First-principles data

DFT-r2SCAN run on Ga1 Ge5 Mn6 Tm1 (space group I4̄m2, tetragonal) finished: volume = 16.0 Å³ per atom
DFT-r2SCAN run on NaTaO3 (space group R3c) finished: volume = 11.8 Å³ per atom; vs experimental value: NaTaO3 (Pnma): volume = 12.54 Å³/atom (diffraction)
DFT-r2SCAN run on C1 Si1 Ta3 (space group Cmcm, orthorhombic) finished: volume = 14.2 Å³ per atom
DFT-r2SCAN run on Lu6 O11 Sr2 (space group Pm, monoclinic) finished: volume = 13.5 Å³ per atom
vdW-DF3-opt2 run on Ba1 Li1 Sc1 Se3 (space group C2/m, monoclinic) finished: volume = 24.9 Å³ per atom
r2SCAN+U run on Co1 Li2 O4 Sn1 (space group P2/c, monoclinic) finished: volume = 9.9 Å³ per atom
r2SCAN+rVV10 run on K2 Pd3 Rb6 Sb8 (space group C2/m, monoclinic) finished: volume = 35.2 Å³ per atom
DFT-PBE run on Zn2SiS4 (space group Pmn21) finished: volume = 21.3 Å³ per atom
r2SCAN+rVV10 run on Al1 Cs1 Te2 (space group I4/mcm, tetragonal) finished: volume = 36.5 Å³ per atom
r2SCAN+U run on H1 Ni1 O2 (space group C2/c, monoclinic) finished: volume = 8.4 Å³ per atom
r2SCAN+rVV10 run on Bi1 Ca1 Cs1 (space group P6₃/mmc, hexagonal) finished: volume = 46.5 Å³ per atom
DFT-r2SCAN run on As1 Li1 N2 (space group Pna2₁, orthorhombic) finished: volume = 10.8 Å³ per atom
r2SCAN+rVV10 run on InTaS2 (space group P-3m1) finished: volume = 20.7 Å³ per atom
r2SCAN+rVV10 run on Ag1 Lu5 Se8 (space group C2/m, monoclinic) finished: volume = 25.4 Å³ per atom
r2SCAN+rVV10 run on Ag2 Hg1 S4 Sn1 (space group P2/m, monoclinic) finished: volume = 19.7 Å³ per atom
r2SCAN+U+rVV10 run on LiFePO4 (space group P4/n) finished: volume = 13.8 Å³ per atom; vs experimental value: LiFePO4 (Pnma): volume = 10.41 Å³/atom (diffraction)
DFT-r2SCAN run on Na1 O6 Si2 Tc1 (space group C2/c, monoclinic) finished: volume = 10.9 Å³ per atom
r2SCAN+rVV10 run on Cs2 Cu1 Hg2 O4 (space group P1̄, triclinic) finished: volume = 22.9 Å³ per atom
DFT-r2SCAN run on CdCr2Se3S (space group Imm2) finished: volume = 21.7 Å³ per atom
DFT-r2SCAN run on Ba2CrOsO6 (space group R3m) finished: volume = 13.3 Å³ per atom
r2SCAN+rVV10 run on NaAuSe (space group Fddd) finished: volume = 25.0 Å³ per atom
DFT-PBE run on Cl6 Li1 Mo1 V1 (space group Fdd2, orthorhombic) finished: volume = 22.3 Å³ per atom
r2SCAN+rVV10 run on Cs2 Ni1 Se4 (space group C2/m, monoclinic) finished: volume = 31.9 Å³ per atom
r2SCAN+rVV10 run on Br1 Cl2 Cu3 (space group P3m1, trigonal) finished: volume = 19.9 Å³ per atom
DFT-r2SCAN run on Ni9 Re1 Ti2 (space group R3̄m, rhombohedral) finished: volume = 11.4 Å³ per atom
r2SCAN+rVV10 run on Lu2 Te4 Yb1 (space group Cm, monoclinic) finished: volume = 31.9 Å³ per atom
DFT-PBE run on CdB2S4 (space group I-4) finished: volume = 17.4 Å³ per atom
r2SCAN+rVV10 run on Tl2MgBr4 (space group Cmmm) finished: volume = 37.2 Å³ per atom
DFT-r2SCAN run on Ca1 I2 O8 (space group P1̄, triclinic) finished: volume = 13.3 Å³ per atom
DFT-r2SCAN run on elpasolite K₂NaTiF₆ finished: volume = 14.6 Å³ per atom
DFT-r2SCAN run on Co1 F2 Na5 O4 (space group P1̄, triclinic) finished: volume = 12.9 Å³ per atom
DFT-PBE run on As1 Cu1 K2 (space group Cmcm, orthorhombic) finished: volume = 28.8 Å³ per atom